Benchmark for CdCl2-type NiCl2

Lattice constant c: calculated: r2SCAN0 18.1 Å; DFT (PBE) 20.01 Å; PBE0 19.88 Å; HSE06 hybrid DFT 19.89 Å; r2SCAN+D3 17.2 Å; optB86b-vdW 16.95 Å; DFT-LDA 16.3 Å; DFT (PBEsol) 18.02 Å; PBE+U 20.34 Å; optB88-vdW 17 Å; r2SCAN+D4 17.32 Å; r2SCAN meta-GGA 18 Å; vdW-DF3-opt2 16.81 Å; vdW-DF-cx 17.09 Å | expt.: 17.35 Å (C19 type, X-ray diffraction); 17.335 Å (CdCl2 type); 17.41 Å
Lattice constant a: calculated: r2SCAN+D3 3.452 Å; r2SCANh 3.475 Å; DFT (PBE) 3.494 Å; DFT-LDA 3.371 Å; PBE+U 3.541 Å; DFT (PBEsol) 3.418 Å; optB88-vdW 3.477 Å; PBE+D3(BJ) 3.449 Å; vdW-DF-cx 3.431 Å; rVV10 3.503 Å; PBE0 3.491 Å; HSE06 hybrid DFT 3.493 Å; MS2 3.467 Å; r2SCAN meta-GGA 3.469 Å | expt.: 3.48 Å; 3.465 Å (single crystal, single-crystal X-ray diffraction); 3.483 Å (CdCl2 type)
Néel temperature: calculated: r2SCAN+U+rVV10 fit to orders, Monte Carlo 39 K; r2SCAN+U+rVV10 40 K | expt.: 50 K (hexagonal magnetic-ion lattice); 52 K (heat capacity maximum); 49.6 K